Co₂AgPd intermetallic (space group P6̄m2) (under uniaxial strain of +0.8% in the [11̄00] direction) was studied in MACE-MPA-0 (machine-learned potential), where its cell volume per atom equals 14.1 A^3/atom.
Measurements on Nb3Si (Pm-3m) find a volume of 18.79 Å³/atom (diffraction). Within PBEsol, A15 Nb3Si (space group Pm-3n) is found to have a cell volume per atom of 16.2 A^3/atom.
B2 TiZn (space group Pm-3m) was studied in SevenNet-0 (machine-learned potential), where its formation energy equals -0.23 eV per atom.
Within PBEsol, the copper zinc lead oxide CuZnPb₂O₆ (space group R3) is found to have a calculated E_g of 0.00 eV.
Within vdW-DF2, Mg₂AsI (space group R3m) is found to have a cell volume per atom of 34.8 A^3/atom.
Within AM05, the ruthenium silicide RuSi (space group F4̄3m) is found to have a cell volume per atom of 18.2 A^3/atom.
Measurements on Fe3Sn (P63/mmc) find a volume of 13.98 Å³/atom (diffraction). Fe3Sn (space group Fm-3m) was studied in PBE, where its cell volume per atom equals 13.6 A^3/atom.
Within PBEsol, the zinc cadmium oxide ZnCdO₂ (space group P4/mmm) (remark: without LO-TO splitting) is found to have a highest Γ-point phonon frequency of 472 cm^-1.
Within MACE-MPA-0 (machine-learned potential), the tantalum niobium carbide TaNbC₂ (space group Cm) is found to have a Hill shear modulus of 84.48 GPa, an aggregate Young's modulus Y (VRH) of 232.5 GPa, an isotropic Poisson ratio (VRH) of 0.376, a v_L (polycrystal) of 6.350 km s⁻¹, a polycrystalline transverse sound velocity of 2.831 km s⁻¹ and a Debye temperature from elastic constants of 418.5 K.
Within PBEsol, the potassium copper selenide K₅CuSe₃ (space group P6̄2m) is found to have a lowest optical phonon frequency at Γ (imaginary shown as negative) of 36.77 cm^-1.
Hf2TaS5Se (space group Cm) (-1.5% biaxial strain in the (001) plane) was studied in PBE+D3(BJ), where its DOS near E_F (about ±0.2 eV) equals 0.285 states/eV per atom, its E(ε) − E(0) equals 3.578 meV per atom and its avg. in-plane stress (+ = tension) equals -1.819 GPa.
Within r2SCAN, AgCuAu₂Sn₂ intermetallic (space group Cmcm) (biaxially strained by +1.2% in the (001) plane) (remark: doubtful) is found to have an E(ε) − E(0) of 2.146 meV per atom.
Within PBEsol, GaBO₂Te (space group Cc) is found to have an electron effective mass of 0.23 m_0.
Within PBE, the vanadium ruthenium nickel germanide V₄RuNi₂Ge₈ (space group P4̄m2) is found to have a highest spin moment of any atom of 0.000 Bohr magnetons.
Ta2NbVGe2 (space group P3m1) was studied in PBE, where its cell volume per atom equals 17.5 A^3/atom.
Within MS2, SrBeTiPb2 (space group P4/nmm) (+0.75% biaxial strain in the (001) plane) is found to have a degree of spin polarisation around E_F of 16.78 %.
HfSnSi₂O₈ (space group I4̄m2) (biaxially strained by -2.4% in the (001) plane) was studied in HSE06@PBE, where its calculated E_g equals 4.73 eV.
Within PBE, CaCuO2 (space group P4/mmm) (-1.5% biaxial strain in the (100) plane) is found to have a cell volume per atom of 11.9 A^3/atom.
Within PBE+U, the ruthenium vanadium oxide RuV₃O₉ (space group C2/c) is found to have a net spin moment of 0.08 μB/atom.
Within r2SCAN+SOC, the lithium barium phosphide LiBaP (space group P6̄2m) is found to have a formation energy of -1.03 eV per atom.
Within PBEsol, the titanium tantalum tungsten nitride Ti₂TaWN₄ (space group P3m1) (biaxially strained by -1.5% in the (0001) plane) is found to have an ε_zz (z normal to the (0001) plane) of 0.539 %.
AgNi₂Al intermetallic (space group F4̄3m) (at 6 GPa) was studied in CHGNet 0.3.0 (machine-learned potential), where its cell volume per atom equals 12.6 A^3/atom.
Within revPBE, the indium gallium oxide InGaO₃ (space group R32) (remark: doubtful) is found to have a hole eff. mass (directional harmonic avg.) of 2.774 m_0.
Within PBE, FePtPdNi intermetallic (space group Pmmm) is found to have an incompressibility of 193 GPa.
Within PBEsol, CaTaO3 (space group Pm-3m) (+0.75% uniaxial strain along [110]) is found to have a volumetric mass density of 7.043 g/cm^3, an average nearest-neighbor distance of 2.155 Å, a minimum distance from Ca to its nearest neighbors of 2.802 Å, a longest Ca bond length in the first coordination shell of 2.840 Å and a mean ε_trans of -0.322 %.
Within rev-vdW-DF2, SnZn₂Sb₂Te₆ (space group R3m) is found to have a cell volume per atom of 31.8 A^3/atom.
Within PBEsol, tetragonal LiInO₂ (biaxially strained by +1.2% in the (100) plane) (remark: without LO-TO splitting) is found to have a highest Γ-point phonon frequency of 570 cm^-1.
AgInCl4 (space group C2/m) (+1.5% biaxial strain in the (100) plane) was studied in PET-OMAD-S+D3(BJ) (machine-learned potential), where its E(ε) − E(0) equals 2.132 meV per atom and its avg. in-plane stress (+ = tension) equals 0.945 GPa.
In experiments on unstrained GaP (cubic, F-43m), the static permittivity is 11.1. the gallium phosphide GaP (at the lattice parameters of GaAs) was studied in PBE (remark: doubtful), where its low-frequency dielectric constant equals 17.5.
A sheet of SnGeS₄ (uniaxial strain of -1% in the sheet plane, transverse to the shortest primitive vector) was studied in PBE, where its electron affinity χ equals 5.59 eV.
Within PBEsol, Li4H4SeSO10 (space group P1) (+1% uniaxial strain along [100]) is found to have a calculated E_g of 4.28 eV.
Within r2SCAN, alpha-Sr3P2O8 (space group R-3m) is found to have a calculated E_g of 6.45 eV.